We ran MACE-MPA-0 (machine-learned potential) on Ta₂VMoC₂ (P3m1) and found that its mean atomic volume is 12.8 A^3/atom.
We ran LDA on TaNbP₂ (P4/mmm) and found that its mean atomic volume is 15.7 A^3/atom.
When InGa₂As₃ (I4̄m2) is calculated with GFN1-xTB (tight binding), the mean atomic volume is 24.5 A^3/atom.
When HfSiC₂ (R3m) is calculated with PET-OMat-S (machine-learned potential), the mean atomic volume is 13.3 A^3/atom.
We ran LDA on body-centered cubic rubidium and found that its mean atomic volume is 77.9 A^3/atom. Experiment gives it a volume of 88.56 Å³/atom (90 K, diffraction).
We ran PBEsol on aluminum diboride (P6/mmm) and found that its mean atomic volume is 8.5 A^3/atom.
When gallium phosphide ((001) biaxial strain, ε = -1.5%) is calculated with GFN1-xTB (tight binding), the mean atomic volume is 22.2 A^3/atom. When unstrained GaP (F-43m) is measured, the volume is 20.24 Å³/atom (diffraction).
We ran MACE-MPA-0 (machine-learned potential) on anatase titanium dioxide and found that its mean atomic volume is 11.8 A^3/atom. Experiment gives it a volume of 11.17 Å³/atom (diffraction).
We ran PBE on wurtzite InN (P63mc) and found that its mean atomic volume is 16.1 A^3/atom. Experimentally, it has a volume of 15.39 Å³/atom (diffraction).
When Ba₂ZnN₂ (I4/mmm) is calculated with PBEsol, the mean atomic volume is 21.8 A^3/atom. In experiments on it, the volume is 22.51 Å³/atom (diffraction).
We ran PBEsol+D3(BJ) on Ca2ZnN2 (I4/mmm) and found that its mean atomic volume is 15.1 A^3/atom. When it is measured, the volume is 16.26 Å³/atom (diffraction).
When marcasite-type FeSe2 (Pnnm) (+2.4% biaxial strain in the (100) plane) is calculated with WC, the mean atomic volume is 16.5 A^3/atom. As measured, unstrained FeSe2 (Pnnm) has a volume of 16.51 Å³/atom (148 K, diffraction).
When HfZr₂C₃ (I4/mmm) is calculated with PBEsol, the mean atomic volume is 12.6 A^3/atom.
We ran PET-OMAD-S (machine-learned potential) on LiAgSb₂ (P4/nmm) and found that its mean atomic volume is 21.2 A^3/atom.
When alpha-germanium telluride (R3m) ((0001) biaxial strain, ε = -2%) is calculated with PBE, the mean atomic volume is 27.4 A^3/atom. Experiment gives unstrained GeTe (Fm-3m) a volume of 27.16 Å³/atom (diffraction).
We ran SevenNet-l3i5 (machine-learned potential) on NaCl-type magnesium selenide and found that its mean atomic volume is 20.9 A^3/atom.
We ran PBEsol on hexagonal rhenium diboride and found that its mean atomic volume is 9.0 A^3/atom. As measured, it has a volume of 9.08 Å³/atom (diffraction).
We ran LDA on Nb₃Ir (Pm3̄n) and found that its mean atomic volume is 16.4 A^3/atom. In the lab, Nb3Ir (Pm-3n) shows a volume of 16.89 Å³/atom (diffraction).
When fluorite-type cobalt disilicide is calculated with optB88-vdW, the mean atomic volume is 12.9 A^3/atom. As measured, it has a volume of 12.87 Å³/atom (diffraction).
We ran PET-OMAD-S (machine-learned potential) on HfPdPb (F4̄3m) and found that its mean atomic volume is 21.5 A^3/atom.
We ran rev-vdW-DF2 on CuAu-I GaAlAs₂ ((110) biaxial strain, ε = -1.2%) and found that its mean atomic volume is 23.0 A^3/atom.
We ran revTPSS on B1 lead telluride and found that its mean atomic volume is 34.2 A^3/atom. Experiment gives it a volume of 33.73 Å³/atom (diffraction).
When aluminum nitride ((0001) biaxial strain, ε = +2%) is calculated with LAK, the mean atomic volume is 10.8 A^3/atom. Experimentally, unstrained AlN (P63mc) has a volume of 10.43 Å³/atom (diffraction).
When NiOs₃Al₄ (Im3̄m) is calculated with PET-OMAD-S (machine-learned potential), the mean atomic volume is 13.1 A^3/atom.
When Na₅LiS₃ (Imm2) is calculated with PBEsol, the mean atomic volume is 21.7 A^3/atom.
We ran EAM (force field) on WMo (Cmmm) and found that its mean atomic volume is 15.8 A^3/atom.
We ran PBE on fluorite-type lead fluoride (at p = 15 GPa) and found that its mean atomic volume is 15.3 A^3/atom. As measured, PbF2 (Fm-3m) at ambient pressure has a volume of 18.02 Å³/atom (diffraction).
We ran PBEsol on L12 PdCu₃ and found that its mean atomic volume is 12.2 A^3/atom. In experiments on PdCu3 (Pm-3m), the volume is 12.56 Å³/atom (diffraction).
When Cu3Al2InO6 (C2/m) is calculated with PBEsol, the mean atomic volume is 11.1 A^3/atom.
We ran PET-OMAD-S (machine-learned potential) on indium disilicate (C2/m) and found that its mean atomic volume is 12.1 A^3/atom. In experiments on it, the volume is 11.89 Å³/atom (300 K, diffraction).
When perovskite-type LuRh₃B is calculated with PET-OMat-S (machine-learned potential), the mean atomic volume is 14.4 A^3/atom. Measurements on it find a volume of 13.99 Å³/atom (diffraction).
We ran PBEsol on HfSiO (P4/nmm) and found that its mean atomic volume is 12.7 A^3/atom.